Crystal, Space group, System, experiment, Method, Paramagnetic DFT+DMFT gap [eV], Largest PM-state long-lived site magnetic moment along one axis calculated with DMFT [μB], Maximum root-mean-square z component of the instantaneous local moment in DMFT [μB]
β-MnO2, P42/mnm, "double counting: following, bands: pbesol, kelvin: 600", MnO2 (P42/mnm): band gap 0.26 eV (powder), "PBEsol+DMFT at 600 K, paramagnetic", 1.5, 2.92, 3.12